First-principles data

- tungsten trisulfide in P-421m: r²SCAN calculated band gap 1.2 eV
- MnP2GeS6, atomically thin sheet, at the lattice parameters of MnP2GeSe6: GGA-PBE magnetic moment 0.5 μB/atom
- RuPd2NiGe2 in P-4m2, +0.5% biaxial strain in the (001) plane: PET-MAD-S 1.6 (machine-learned potential) energy relative to the unstrained cell 0.504 meV/atom, mean in-plane stress, positive in tension 1.108 GPa
- GaAlO3 in Cm, +1.5% biaxial strain in the (001) plane: HSE06@PBE calculated band gap 4.9 eV [measured: GaAlO3 (alloy, R-3c): band gap 6.45 eV (film, XPS energy-loss onset)]